DFT results

| Compound | Space group | System | Theory | Remark | Formation energy [eV/atom] | measured |
|---|---|---|---|---|---|---|
| ScBN2 | C2/m | - | PET-OMAD-S (machine-learned potential) | - | -1.25 | - |
| HfGe2 | Cmcm | - | r2SCAN+SOC | doubtful: it includes the strain energy of another functional's geometry | -0.48 | - |
| ordered Ca2NBr0.5I0.5 | R-3m | - | r2SCAN+rVV10+SOC | doubtful: it includes the strain energy of another functional's geometry | -1.64 | - |
| Ba2C2Br | C2/c | - | MACE-MPA-0 (machine-learned potential) | - | -0.80 | - |
| Ga3SeS2 | Cm | - | PET-OMAD-S+D3(BJ) (machine-learned potential) | - | -0.65 | - |
| ordered YTa0.5Nb1.5Ge2 | C222 | - | GGA-PBEsol | doubtful: it relaxed to a cell whose proportions differ from the given one's by over 8% | -0.64 | - |
| HfZrTaTe6 | Cm | - | SCAN+rVV10 | doubtful: it includes the strain energy of another functional's geometry | -0.67 | - |
| Lu2MoO6 | I-42m | - | HSE | - | -2.93 | - |
| Ti4Nb3WCu4 | I4mm | - | r²SCAN | - | -0.09 | - |
| ordered Al0.5Ga0.5SiO3 | P31m | - | MACE-MPA-0 (machine-learned potential) | - | -2.57 | - |
| Ti2FeAl3 | P63/mmc | - | LDA | doubtful: it includes the strain energy of another functional's geometry | -0.40 | - |
| PdPt7Sn | Imm2 | - | GGA-PBEsol | - | -0.18 | - |
| SnPo | F-43m | - | r²SCAN | - | 0.13 | - |
| Hf6CrSn2 | P-62m | - | r²SCAN | - | -0.23 | - |
| Zr5Mo | P4/mmm | - | GGA-PBEsol | - | 0.03 | - |
| Sc2S2Te | Immm | - | r2SCAN+SOC | doubtful: it includes the strain energy of another functional's geometry | -1.95 | - |
| HfMoSi | P-62m | - | GGA-PBEsol | - | -0.68 | - |
| AlNbO4 | I41md | - | vdW-DF2 | doubtful: it includes the strain energy of another functional's geometry | -3.15 | - |
| Mg2TiAu3 | P4/mmm | - | r²SCAN | - | -0.55 | - |
| Zr6AlGa2N3 | C2/m | - | HSE | - | -1.19 | - |
| TiNbSi4 | F222 | - | rev-vdW-DF2 | doubtful: it includes the strain energy of another functional's geometry | -0.55 | - |
| ThCrS3 | Pnma | - | HSE | not the ground state; doubtful: it includes the strain energy of another functional's geometry | -1.64 | - |
| Bi2Sb2SeTe5 | P2/m | - | vdW-DF-C09 | - | -0.21 | - |
| AsSeCl | C2/m | ultrathin sheet, layer count 1 | PBEsol+D3 | - | -0.39 | - |
| Ge6TeSe5 | Cm | - | r²SCAN | - | -0.14 | - |
| Y2IrNi | Amm2 | - | LDA | doubtful: it includes the strain energy of another functional's geometry | -0.62 | - |
| SrHN | Cmcm | - | optB88-vdW | doubtful: it includes the strain energy of another functional's geometry | -0.84 | - |
| In2Ga7BN10 | P1 | - | GGA-PBEsol | doubtful: it relaxed to a cell whose proportions differ from the given one's by over 8% | -0.45 | - |
| Pd2In | Pnma | - | GGA-PBEsol | - | -0.53 | formation enthalpy = -181.2 kJ/mol, or -0.6261 eV/atom (powder, 320 K, liquid-tin solution calorimetry) |
| Co2Ni5RuGe2Si6 | P1 | - | HSE | doubtful: it includes the strain energy of another functional's geometry | -0.39 | - |
| ordered Mg0.2Cd0.8S0.6Se0.4 | R3m | - | r²SCAN | - | -0.95 | - |
| K3RbCdP2 | R3m | - | GGA-PBEsol | - | -0.32 | - |